* trigonal Au1 Ga1 S1 Se1 (P3m1): DFT (LDA) volume 22.6 Å³ per atom
* orthorhombic Ag-Ga-Sn compound Ag3Ga3Sn2 (Pmm2), pressure: 2 GPa: DFT (PBE) volume 20.2 Å³ per atom
* tetragonal calcium zinc phosphide (Ca2ZnP2) (I4/mmm): PBEsol+D3(BJ) volume 23.6 Å³ per atom
* GaAlSb2 (P3m1): PET-OMat-S (machine-learned potential) volume 30.1 Å³ per atom
* InAlO3 (Pm-3m), at 6 GPa: PBE+D3(BJ) volume 9.8 Å³ per atom
* trigonal Hf1 S1 Se1 (P-3m1), pressure: 2 GPa: rev-vdW-DF2 volume 22.2 Å³ per atom
* triclinic ordered Mg0.25Zn0.75O (P1), Cm chemical order, 42% hetero-pairs: rigid-ion Morse (force field) volume 11.7 Å³ per atom
* 3R-molybdenum disulfide (R3m), pressure: 4 GPa: PET-MAD-S 1.6+D3(BJ) (machine-learned potential) volume 16.6 Å³ per atom; vs measured: MoS2 (R3m) at ambient pressure: volume 17.68 Å³/atom (diffraction)
* hexagonal ordered FeS0.5Se0.5 (P-6m2): DFT (PBE) volume 13.3 Å³ per atom
* orthorhombic ordered Hf0.375Ti0.625N (Pmmm), +0.8% strain applied along the [100] axis: DFT (PBE) volume 10.6 Å³ per atom
* rhombohedral Au-Ag compound Au5Ag2 (R-3m), (0001)-plane biaxial strain: -0.75%: PET-OMAD-S (machine-learned potential) volume 16.7 Å³ per atom
* orthorhombic ordered Hf0.25Ti0.75O2 (Cmmm): optB86b-vdW volume 9.7 Å³ per atom
* beta-zinc pyrovanadate, pressure: 3 GPa: SevenNet-0 (machine-learned potential) volume 12.3 Å³ per atom; vs measured: Zn2V2O7 (C2/m) at ambient pressure: volume 12.71 Å³/atom (diffraction)
* LiNbO3-type InFeO3, (11-20)-plane biaxial strain: +2%: DFT (r2SCAN) (remark: not the ground state) volume 11.7 Å³ per atom; vs measured: unstrained InFeO3 (P63/mmc): volume 11.67 Å³/atom (296 K, diffraction)
* cubic Tm-Fe-In compound TmFe2In (Fm-3m): MACE-MPA-0 (machine-learned potential) volume 17.8 Å³ per atom
* orthorhombic O9 Te2 V2 (Fdd2): MACE-MPA-0 (machine-learned potential) volume 13.9 Å³ per atom; vs measured: volume 13.21 Å³/atom (diffraction)